We ran MACE-MPA-0 (machine-learned potential) on NaBiHfTiO6 (F-43m) (remark: without LO-TO splitting) and found that its top zone-centre optical mode is 855 cm⁻¹.

We ran PET-OMAD-S+D3(BJ) (machine-learned potential) on Bi4Te2Se (R-3m) (+1.6% uniaxial strain along [1-100], other dimensions held) (remark: without LO-TO splitting) and found that its top zone-centre optical mode is 134 cm⁻¹.

We ran PET-MAD-S 1.6 (machine-learned potential) on In4ScAl3N8 (Cm) (remark: without LO-TO splitting) and found that its top zone-centre optical mode is 735 cm⁻¹.

We ran GGA-PBEsol on rock-salt GaN (Fm-3m) (remark: doubtful; without LO-TO splitting) and found that its top zone-centre optical mode is 250 cm⁻¹. In experiments on GaN (F-43m), the highest zone-centre phonon is 552 cm⁻¹.